Ti4ReCo (Cmmm) was studied in MACE-MPA-0 (machine-learned potential), where its wavenumber of the lowest-lying optical phonon at the Brillouin zone centre (negative if imaginary) equals 118.2 cm^-1. Within MACE-MPA-0 (machine-learned potential), TaCo2Al5 (I4/mmm) is found to have a GH of 94.41 GPa, a Young's modulus (Voigt–Reuss–Hill average) of 234.3 GPa, a C11 of 250.7 GPa, a C12 of 91.70 GPa, a C13 of 105.7 GPa and a C33 of 250.2 GPa. Cs2LiVI6 (P-3m1) (+2% [0001] uniaxial strain) was studied in r²SCAN, where its average DOS within approximately ±0.2 eV of the Fermi level equals 0.544 states/eV per atom, its spin polarization near EF equals 99.95 %, its largest local spin magnetic moment μ_spin equals 2.053 μ_B, its strain energy equals 1.157 meV per atom and its applied uniaxial stress (σ > 0 for tension) equals 0.442 GPa. C18H8N4O2 (P21/c) was studied in DSH, where its calculated min. direct gap equals 3.336 eV. ScRhPb (Pnma) was studied in v2-sregTM, where its average DOS within approximately ±0.4 eV of the Fermi level equals 0.531 states/eV per atom. C18H12F4 (P-1) was studied in r2SCAN+rVV10 (remark: doubtful), where its electron effective mass equals 1.75 m0. Within MACE-MPA-0 (machine-learned potential), Ni7AgIn4 (Imm2) (at 10 GPa) is found to have a cell volume per atom of 13.8 Å³ per atom. Within BEEF-vdW, MnFe2PdNi2 (Pmmm) (pressurized to 4.5 GPa) is found to have a calculated electronic band gap of 0.00 eV. RbInS2 (R-3m) was studied in r2SCANh, where its cell volume per atom equals 25.2 Å³ per atom. In experiments on RbInS2 (C2/c), the volume is 29.33 Å³/atom (diffraction). 1T''-VTe2 ([100]–[010] shear strain: +5.4%) was studied in r2SCAN+D3(BJ), where its average DOS within approximately ±0.2 eV of the Fermi level equals 0.501 states/eV per atom, its strain energy equals 7.073 meV per atom and its shear stress τ equals 1.698 GPa. Within revM06, Bi2Se3 (P31c) (-1% isotropic strain within the (10-10) plane) is found to have a calculated min. direct gap of 2.460 eV. Experiment gives unstrained Bi2Se3 (quintuple-layer structure, R-3m) a band gap of 0.3 eV (ARPES). PtNi6Au (P4/mmm) (-1.5% isotropic strain within the (001) plane) was studied in GGA-PBEsol, where its calculated electronic band gap equals 0.00 eV. Within SevenNet-l3i5+D3(BJ) (machine-learned potential), Ba3Mg2Cu2Sb4 (P-3m1) is found to have a C44 of 20.86 GPa, a Hill-averaged Poisson ratio of 0.302, a longitudinal sound velocity vl (polycrystalline) of 3.636 km s⁻¹, a shear sound speed (polycrystalline) of 1.936 km s⁻¹ and an elastic-constant Debye temperature TD of 208.0 K. Within rev-vdW-DF2, FeMgSe (P-3m1) is found to have an average DOS within approximately ±0.2 eV of the Fermi level of 0.765 states/eV per atom, a spin polarization near EF of -66.81 % and a largest local spin magnetic moment μ_spin of 2.150 μ_B. Within GGA-PBEsol, KIn3Sb2Te2 (P-4m2) (remark: without LO-TO splitting) is found to have a maximum zone-center phonon frequency (no LO-TO splitting) of 181 cm^-1. Ba4Sn2Sb5 (P2/m) (lattice parameters set to Ba4Sn2Bi5 values) was studied in HISS, where its calculated electronic band gap equals 0.00 eV.